We ran HSE06@PBE on θ-Al2O3 (-3% biaxial strain in the (001) plane) and found that its calculated smallest direct gap is 7.175 eV. As measured, unstrained Al2O3 (α (sapphire), R-3c) has a band gap of 8.8 eV. When MoSeTe (P-6m2, hexagonal) is calculated with TPSS, the calculated smallest direct gap is 0.683 eV. We ran HSE06@PBE on Hf3Se10Zr2 (P-3m1, trigonal) and found that its calculated smallest direct gap is 2.020 eV. When rock-salt CsF (Fm-3m, cubic) is calculated with HSE06@PBE, the calculated smallest direct gap is 7.689 eV. When In3ScN4 (Pm) is calculated with revPBE, the calculated smallest direct gap is 0.806 eV. We ran HSE06 hybrid DFT on vacancy-ordered double perovskite Cl6Cs2Te and found that its calculated smallest direct gap is 3.657 eV. We ran HSE06 hybrid DFT on AgLaOS (P4/nmm, tetragonal) and found that its calculated smallest direct gap is 2.388 eV. When AlGa2N4Y (Cm, monoclinic) (on the lattice of YScGa2N4) is calculated with HSEsol, the calculated smallest direct gap is 2.107 eV. When GeSi2N4 (Cc) (+1% biaxial strain in the (010) plane, other dimensions held) is calculated with GLLB-SC, the calculated smallest direct gap is 4.709 eV. We ran DFT (PBE) on Al3In2N8Sc3 (Pm, monoclinic) and found that its calculated smallest direct gap is 1.723 eV. When CsO3Cl (R3m) (+1.5% biaxial strain in the (11-20) plane, other dimensions held) is calculated with GW (G0W0 from PBE), the calculated smallest direct gap is 8.794 eV. We ran rSCAN on SSe2TeZn4 (Pm, monoclinic) (-1.5% biaxial strain in the (010) plane) and found that its calculated smallest direct gap is 1.458 eV. We ran DFT (PBE) on BaCd2P2 (P-3m1, trigonal) (+1.6% biaxial strain in the (0001) plane, other dimensions held) and found that its calculated smallest direct gap is 0.654 eV. Measurements on unstrained BaCd2P2 (P-3m1) find a band gap of 1.46 eV (powder, photoluminescence). When Ca3H2I4 (I4/mmm, tetragonal) is calculated with PBE0@PBE, the calculated smallest direct gap is 4.991 eV. We ran DFT (PBE) on AlInSb2 (R3m, rhombohedral) (-1% uniaxial strain along [0001]) and found that its calculated smallest direct gap is 0.255 eV. We ran r2SCAN meta-GGA on Rb2AgPO4 (P21/m) (at 9 GPa) and found that its calculated smallest direct gap is 3.252 eV. When GeSr3Te (P3m1, trigonal) is calculated with DFT (PBEsol), the calculated smallest direct gap is 0.402 eV. When Cs2F6Pb (Fm-3m, cubic) (on the lattice of Cs2GeF6) is calculated with HSE06@PBE, the calculated smallest direct gap is 5.534 eV. When InCuO (Pma2) (at 2 GPa) is calculated with r2SCAN meta-GGA, the calculated smallest direct gap is 0.315 eV. When ZnSnO2 (P4mm) (at 3 GPa) is calculated with GLLB-SC, the calculated smallest direct gap is 2.577 eV. We ran DFT-LDA on LaMg4NaSb4 (P2/m, monoclinic) and found that its calculated smallest direct gap is 0.535 eV. We ran GW (G0W0 from LDA) on rock-salt CaS (Fm-3m) (+0.75% biaxial strain in the (001) plane) and found that its calculated smallest direct gap is 5.114 eV. As measured, unstrained CaS (NaCl type, Fm-3m) has a smallest direct gap of 5.34 eV (single crystal, 2 K, direct gap at X point). We ran HSE03 on BaAl2HfO6 (P21/m) and found that its calculated smallest direct gap is 3.608 eV. We ran HSE03 on InN4Sc2Y (I4/mmm, tetragonal) and found that its calculated smallest direct gap is 1.540 eV. We ran PBE0@PBE on S3SeSn2 (P3m1, trigonal) (+1% biaxial strain in the (0001) plane) and found that its calculated smallest direct gap is 2.637 eV. We ran r2SCAN meta-GGA on Ge3N8Si3 (Pm, monoclinic) and found that its calculated smallest direct gap is 3.940 eV. When cubic perovskite F3RbZn (Pm-3m, cubic) (+2% biaxial strain in the (110) plane) is calculated with r2SCAN meta-GGA, the calculated smallest direct gap is 5.945 eV. We ran HSE06 hybrid DFT on CuGaO4Si (Cc, monoclinic) (+1% biaxial strain in the (001) plane) and found that its calculated smallest direct gap is 2.354 eV. We ran HSE06@PBE on NaCl-type BaS and found that its calculated smallest direct gap is 3.124 eV. Experiment gives it a smallest direct gap of 3.94 eV (NaCl structure, 2 K, at X). When Cu2S3SeSnZn (P1, triclinic) (+3.6% uniaxial strain along [010], other dimensions held) is calculated with PBE0, the calculated smallest direct gap is 1.762 eV. We ran HSE06 hybrid DFT on cubic zinc-blende AlN (on the lattice of GaN) and found that its calculated smallest direct gap is 4.925 eV. Experimentally, AlN (F-43m) has a smallest direct gap of 5.93 eV (film, spectroscopic ellipsometry). When AlAsInP (Pmm2, orthorhombic) is calculated with RPBE, the calculated smallest direct gap is 1.003 eV.